Computed values

Calculations on rock salt InN (Fm-3m) (under +4.5% shear between [110] and [001]) with DFT-PBEsol yield a lowest optical phonon at the zone centre (negative if imaginary) of 271.2 cm⁻¹.
With MACE-MPA-0 (machine-learned potential), we obtain for Ti$_{2}$WNi (Fm-3m) (ε_[001] = +1%, uniaxial) a lowest optical phonon at the zone centre (negative if imaginary) of 173.4 cm⁻¹.
With DFT-PBEsol, we obtain for ScHfAl (P4/nmm) a lowest optical phonon at the zone centre (negative if imaginary) of 76.37 cm⁻¹, a resistivity from phonons at 300 K (in the basal plane) of 52.02 μΩ cm, a resistivity from phonons at 300 K (along c) of 82.52 μΩ cm, an electron-phonon coupling constant λ of 0.415 and an electrons' mean free path at 300 K of 3.264 nm.
Calculations on BiAsS (C2/m) (under 1 GPa pressure) with HSE06+D3(BJ) yield a lowest optical phonon at the zone centre (negative if imaginary) of -87.75 cm⁻¹.
When unstrained HfSiO4 (I41/amd) is measured, the thermal conductivity is 11 W/(m K) (polycrystal, 295 K) and the thermal conductivity is 13.3 W/(m K) (polycrystal, 97.6% dense, 303 K, laser flash and hot disk). Calculations on hafnon (HfSiO$_{4}$) (under biaxial strain of +2% in the (100) plane) with DFT-r2SCAN yield a lowest optical phonon at the zone centre (negative if imaginary) of 137.9 cm⁻¹, a mean lattice thermal conductivity at 300 K of 13.91 W/(m K), a lattice thermal conductivity across the c axis at 300 K of 13.76 W/(m K), a lattice thermal conductivity along the c axis at 300 K of 14.21 W/(m K) and a mean lattice thermal conductivity at 300 K with a single isotope of each element of 13.99 W/(m K).
Calculations on lonsdaleite Si (under +1.5% shear between [1-100] and [0001]) with modified Tersoff (force field) yield a lowest optical phonon at the zone centre (negative if imaginary) of 182.4 cm⁻¹.
With PET-OMAD-S (machine-learned potential), we obtain for TaNb$_{2}$B$_{6}$ (R-3m) a lowest optical phonon at the zone centre (negative if imaginary) of 154.7 cm⁻¹.
Calculations on AuSnSb (F-43m) with DFT-PBEsol yield a lowest optical phonon at the zone centre (negative if imaginary) of 91.85 cm⁻¹.